SevenNet-l3i5 (machine-learned potential) predicts that SrCu₂O₂ (I4₁/amd, #141) has an atomic volume of 15 Å³/atom.

PET-OMat-S (machine-learned potential) gives Ba₂PbAl (R3m, #160) an atomic volume of 45 Å³/atom.

r2SCAN+D3(BJ) gives InGaSe₃ (R3m, #160) an atomic volume of 23 Å³/atom.

r2SCAN meta-GGA predicts that Cd₂PbSiAs₄ (I-42m, #121) has an atomic volume of 27 Å³/atom.

MS1 predicts that InAl₅P₂As₄ (P3m1, #156) (2 GPa) has an atomic volume of 23 Å³/atom.

r2SCAN meta-GGA predicts that Co4Ga3Ge (R3) (remark: doubtful) has an atomic volume of 12 Å³/atom.

DFT (PBEsol) gives Cs₂MoBr₅I (I4mm, #107) ((001) biaxial strain, ε = -1.5%) an atomic volume of 34 Å³/atom.

PET-OMat-S (machine-learned potential) predicts that Ba₃PbS₄ (P4/mmm, #123) has an atomic volume of 32 Å³/atom.

MACE-MPA-0 (machine-learned potential) gives Pb₃SnS₄ (Cmmm, #65) an atomic volume of 27 Å³/atom.

r2SCAN+D3(BJ) gives CTe₂ (carbon ditelluride) (Pnma, #62) an atomic volume of 35 Å³/atom.

r2SCAN meta-GGA gives TiNiGe (P-62m, #189) (5 GPa) an atomic volume of 13 Å³/atom.

PET-OMAD-S (machine-learned potential) gives Y6WO12 (R-3) an atomic volume of 13 Å³/atom. When Y6WO12 (R-3) is measured, the volume is 13.48 Å³/atom (diffraction).